Formula, Space group, Theory, Remark, ω_max(Γ) [cm-1], expt.
matlockite-type BiOCl, -, "PET-OMat, harmonic, on a structure that the potential relaxed and DFT didn't", without LO-TO splitting, 480, -
NiO, "Fm3̄m, No. 225", RPBE, without LO-TO splitting, 308, "highest zone-centre phonon 399 cm⁻¹ (at room temperature, by infrared reflectivity, on a single crystal)"
cubic CdTe, -, AM05, without LO-TO splitting, 137, highest zone-centre phonon 141 cm⁻¹ (Raman scattering)
t-Na₃SbS₄, -, LDA, without LO-TO splitting, 384, -
epsilon-FeSi, P213, r2SCAN0, without LO-TO splitting, 437, "highest zone-centre phonon 436 cm⁻¹ (cubic B20, Raman scattering)"
zinc-blende CuCl, F-43m, PBE0, without LO-TO splitting, 147, "highest zone-centre phonon 166 cm⁻¹ (4.2 K, inelastic neutron scattering)"
ceria (CeO2), Fm-3m, rev-vdW-DF2, without LO-TO splitting, 429, highest zone-centre phonon 465 cm⁻¹ (fluorite)
xenotime TbPO₄, -, MS2, without LO-TO splitting, 1048, "highest zone-centre phonon 1049 cm⁻¹ (zircon, single crystal, 298 K, highest Raman-active mode, B1g internal; 11 of 12 expected Raman modes observed, polarized Raman)"
Ca12Al14O33, I-4, vdW-DF2, without LO-TO splitting, 881, -
cubic AlN, "F4̄3m, No. 216", vdW-DF-cx, without LO-TO splitting, 651, "AlN (F-43m): highest zone-centre phonon 646 cm⁻¹ (film, infrared spectroscopic ellipsometry)"
cubic TaKO₃, -, vdW-DF2, without LO-TO splitting, 502, "highest zone-centre phonon 543 cm⁻¹ (powder, 300 K, infrared reflectivity)"
Cr₂O₃, "R3̄c, No. 167", PBE0, without LO-TO splitting, 702, -